First-principles data

Q: What does r2SCAN give for Hf3Zr3PdSb2 (space group P-62m) (+4.5% biaxial strain in the (0001) plane)?
A: The out-of-plane strain normal to (0001) is -3.641 %.

Task: estimate the r²SCAN+rVV10 result for TiPt2S2Se4 (space group P3m1) (at 0.5 GPa).
Answer: average volume per atom 20.5 Å³/atom

Q: What does BLYP give for Hf3N4 (space group C2/m) (remark: doubtful: it includes the strain energy of another functional's geometry)?
A: The formation energy per atom is -1.70 eV per atom.

Task: estimate the r2SCAN result for Hf2Zr2C3O (space group R-3m) (at 10 GPa).
Answer: average volume per atom 12.1 Å³/atom

Task: estimate the rVV10 result for C22H18O2 (space group P-1) (at 2 GPa) (remark: without LO-TO splitting).
Answer: maximum zone-center phonon frequency (no LO-TO splitting) 3181 cm^-1

Task: estimate the r²SCAN+D3(BJ)-ATM result for ScTa2Al4 (space group I4/mmm).
Answer: average volume per atom 17.5 Å³/atom

Q: What does r2SCAN give for Rb3NiH6 (rubidium nickel hydride) (space group Fm-3m)?
A: The N(E) within ~0.2 eV of EF is 0.343 states/eV per atom, the modulus of rigidity (Hill average) is 10.01 GPa, the E_VRH is 25.93 GPa, the elastic stiffness c11 is 32.45 GPa, the elastic stiffness c12 is 15.37 GPa and the elastic stiffness c44 is 11.13 GPa.

Task: estimate the PBEsol result for intermetallic Ni7PtSn8 (space group P-3m1) (-2.25% uniaxial strain along [1-100], other dimensions held).
Answer: N(E) within ~0.4 eV of EF 0.447 states/eV per atom, strain energy per atom 5.148 meV/atom and stress along the uniaxial loading direction (positive for tension) -4.382 GPa

Q: What does TPSS give for intermetallic Nb2MoCo (space group P4/mmm)?
A: The net spin moment is 0.31 μ_B/atom.

Q: What does BEEF-vdW give for intermetallic SrMg2Ag (space group Cmcm)?
A: The calculated VBM–CBM gap is 0.00 eV.

Task: estimate the HSE06 result for rock-salt TaC (space group Fm-3m) (-0.8% uniaxial strain along [110]).
Answer: average volume per atom 11.0 Å³/atom
When unstrained TaC (Fm-3m) is measured, the volume is 11.04 Å³/atom (diffraction).

Task: estimate the MACE-MPA-0 (machine-learned potential) result for LaIrAs (space group I41md).
Answer: average volume per atom 22.3 Å³/atom

Task: estimate the r2SCAN result for K2AgMnBr6 (space group C2/m) (spins alternating (110) planes).
Answer: maximum site-projected spin moment 4.050 μ_B and E − EFM (FM-initialized reference) 61.87 meV per Mn atom

Q: What does r2SCAN give for Mg4ZnCdSe6 (magnesium zinc cadmium selenide) (space group C2)?
A: The photon energy at which the absorption coefficient reaches 10 μm⁻¹ is 3.187 eV, the reflectance R at λ = 589 nm is 24.30 %, the RI at 589 nm is 2.944, the absorption index k at 589 nm is 0.028, the RI at 193 nm is 1.933 and the absorption index k at 193 nm is 1.910.

Task: estimate the PET-OMat-S (machine-learned potential) result for intermetallic Ti3NbMn4 (space group Pmmm).
Answer: wavenumber of the lowest-lying optical phonon at the Brillouin zone centre (negative if imaginary) 112.0 cm^-1

Task: estimate the GFN1-xTB (tight binding) result for ordered Si0.5Sn0.5 (space group P-3m1) (+2% uniaxial strain along [11-20], other dimensions held).
Answer: strain energy per atom 3.193 meV/atom and stress along the uniaxial loading direction (positive for tension) 1.886 GPa

Task: estimate the PBEsol result for Ni5SnAs2 (nickel tin arsenide) (space group Immm).
Answer: Debye temperature from elastic constants 361.0 K

Q: What does HISS give for Ni3AgSn2Sb (nickel silver tin antimonide) (space group Cm) (-1.5% biaxial strain in the (100) plane)?
A: The calculated VBM–CBM gap is 0.00 eV.

Task: estimate the PBEsol+SOC result for antiperovskite Co4N (+2.25% biaxial strain in the (001) plane).
Answer: N(E) within ~0.2 eV of EF 1.367 states/eV per atom, maximum site-projected spin moment 1.921 μ_B and highest atom-resolved orbital moment mL in absolute value 0.151 μ_B
In experiments on Co4N (Pm-3m), the ordered moment is 1.75 μB (film, for Co, 17 K, polarised neutron reflectivity at 0.5 T).

Task: estimate the PET-MAD-S 1.6 (machine-learned potential) result for Ga7P2Bi2Sb3 (space group R3m).
Answer: formation energy per atom -0.17 eV per atom

Task: estimate the HSE06 result for beta-Al2TiO5 (space group Cmcm) (+2.4% biaxial strain in the (001) plane).
Answer: calculated VBM–CBM gap 4.59 eV

Q: What does optB86b-vdW give for intermetallic Ir4ZnGa3 (space group R-3m) (remark: doubtful: it includes the strain energy of another functional's geometry)?
A: The formation energy per atom is -0.39 eV per atom.

Q: What does PBEsol give for CaRhN (calcium rhodium nitride) (space group P42/mmc) (remark: doubtful)?
A: The reflectance R at λ = 589 nm is 54.51 %, the RI at 589 nm is 1.369 and the absorption index k at 589 nm is 2.534.

Task: estimate the GFN1-xTB (tight binding) result for MoSi3C4 (space group Pmm2) (Pmm2 order).
Answer: N(E) within ~0.4 eV of EF 0.355 states/eV per atom